Computed values

We ran derived from HSE06, and from the study of self-trapping (r²SCAN, with the carrier's self-interaction removed), with any spin-orbit correction on X2 phase O5SiY2 and found that its calculated bandgap with any SOC correction, minus the depth of the hole polaron level is 3.96 eV.
We ran r²SCAN+rVV10 on In2Ta2NbS6 [P-62m] and found that its ΔE_f is -1.08 eV atom⁻¹.
We ran r²SCAN+U on As2MgO6 [P-31m] (no spin) and found that its incompressibility is 152 GPa.
We ran r²SCAN on Ge6Pr2Zn3 [Cmcm] and found that its incompressibility is 80 GPa.
We ran r²SCAN on CaHfN2 [P4_32_12] and found that its density ρ is 7.66 g/cm3, its signed distance to the hull of all other phases (positive above) is 92 meV/atom and its E_coh is 6.23 eV atom⁻¹.
We ran r²SCAN+rVV10 on rock-salt CaS [Fm-3m] and found that its density ρ is 2.62 g/cm3, its signed distance to the hull of all other phases (positive above) is -400 meV/atom and its E_coh is 5.13 eV atom⁻¹. As measured, CaS (Fm-3m) has a density of 2.59 g/cm³ (cubic, 298 K) and a cohesive energy of 925 kJ/mol, or 4.79 eV per atom (heats of formation).
We ran r²SCAN on an interstitial silicon atom in IrO4Ti [Cmmm] and found that its single-atom silicon binding energy in the host is 2.90 eV, its relaxation volume of one Si interstitial is 15.6 Å^3 and its change in total magnetic moment of the cell on adding one Si atom is 2.19 μB.
We ran HSE06 on BaO12Sr3Ti4 [P4/mmm] and found that its calculated energy band gap is 3.29 eV. In experiments on Ba0.25Sr0.75TiO3 (alloy, Pm-3m), the band gap is 3.4 eV (film, UV-vis spectrophotometry).
When ScInO3 [R-3] is calculated with HSE06 with spin-orbit coupling where it matters, at 300 K, the m*_DOS,e (HSE06) is 0.45 m0.
When the (01-12) surface of Cr5Si [P-3m1] (no spin) is calculated with GGA-PBEsol, the work function is 4.93 eV.
We ran r²SCAN+rVV10 on the (110) surface of S6Sb3Te [P2_1/m] (remark: perhaps lowered by a distortion) and found that its specific surface energy is 0.23 J m-2.
We ran HSE06 on BaAlSiH [P3m1] and found that its calculated energy band gap is 1.20 eV.
We ran GGA-PBEsol on Sr3MgZr4(AsO4)8 [Cm] and found that its density ρ is 4.20 g/cm3 and its signed distance to the hull of all other phases (positive above) is 77 meV/atom.
When the (011) surface of Tb2Ni2Al [Immm] (no spin) is calculated with r²SCAN, the specific surface energy is 1.33 J m-2.
When AsO8Pr2V [I-4m2] is calculated with r²SCAN, the density ρ is 5.03 g/cm3 and the signed distance to the hull of all other phases (positive above) is 3 meV/atom.
We ran r²SCAN+rVV10 on CuGa5Te8 [C2] and found that its density ρ is 5.72 g/cm3, its signed distance to the hull of all other phases (positive above) is -5 meV/atom and its E_coh is 3.18 eV atom⁻¹.
When Cu4Ge2Zr3 [P-62m] is calculated with RPBE, the *OH adsorption energy ΔE from RPBE is -1.87 eV, the E_ads(Cl) from RPBE is -2.39 eV and the RPBE adsorption energy difference ΔE_Cl − ΔE_OH is -0.524 eV.
When SrCo2O4 [Pmmn] is calculated with r²SCAN, the calculated energy band gap is 1.74 eV.
When Al5La2O24Sr6Ta3 [R-3m] is calculated with HSE06, the ΔE_f is -3.23 eV atom⁻¹.
We ran RPBE on the (001) surface of Al3Mn4Ti2 [I4/mmm] (remark: on (001), next to Al) and found that its RPBE energy barrier for dissociative chemisorption of H2(g) is 1.02 eV and its DFT-RPBE transition state energy for dissociative chemisorption of H2 is 1.02 eV.
We ran r²SCAN on Hf5Ga4 [Pnma] (remark: the magnetic order is undecided) and found that its highest magnetic moment on any atom is 0.13 μB, its saturation magnetic polarisation J_s is 0.05 T and its absolute spin polarisation at the Fermi level is 9 %.
When AsSY2 [R-3m] is calculated with r²SCAN+rVV10, the net magnetization is 0.00 μ_B/atom.
We ran r²SCAN+rVV10 on K2Se4Zn3 [Ibam] and found that its volume per atom is 25.1 A^3/atom.
We ran r²SCAN on AgRhTe4 [P2_1/c] (slab: large) (remark: −2.51 eV on another face) and found that its ΔE(O*) − ΔE(OOH*) computed with r2SCAN is -1.89 eV.
We ran LDA on ScNi4Ge2 [P42/mnm] (compare: elements) and found that its LDA-calculated energy gap is 0.00 eV.
We ran HSE06 on F5SrY [C2/c] and found that its calculated energy band gap is 9.49 eV.
We ran r²SCAN on an interstitial beryllium atom in Ta3W5 [Im-3m] and found that its single-atom beryllium binding energy in the host is -3.57 eV, its relaxation volume of one Be interstitial is 11.4 Å^3 and its change in total magnetic moment of the cell on adding one Be atom is 0.00 μB.
We ran r²SCAN+rVV10 on STa2 [P4/nmm] and found that its ΔE_f is -0.70 eV atom⁻¹.
When HfZrC [Imma] is calculated with r²SCAN, the net magnetization is 0.00 μ_B/atom.
We ran r²SCAN+rVV10 on the (114) surface of AsBSi2 [I-42d] (remark: may be polar) and found that its specific surface energy is 1.74 J m-2.
When Ti2Nb5Mo4 [C2/m] is calculated with r²SCAN, the volume per atom is 16.8 A^3/atom.
When Al3CHf5 [P6_3/mcm] (species: O2) is calculated with r²SCAN, the energy released on O2 uptake is 11.18 eV per molecule and the O2 mass uptake (step 1) is 0.7 %.